DFT results

β-MgAgSb (P4/nmm), +0.75% biaxial strain in the (100) plane; hybrid DFT (HSE06); calculated energy gap: 0.00 eV [experiment: unstrained MgAgSb (I-4c2): band gap 0.16 eV (estimate from experiment)]
trigonal HfTiSe2Te2 (P3m1), on the lattice of HfZrSe2Te2; hybrid DFT (HSE06); calculated energy gap: 0.30 eV
PtSeSO8 (Cm); GW (G0W0 from HSE06); calculated energy gap: 5.13 eV
orthorhombic Ca3Mn2O5 (Immm); PBEsol+DMFT; calculated energy gap: 0.00 eV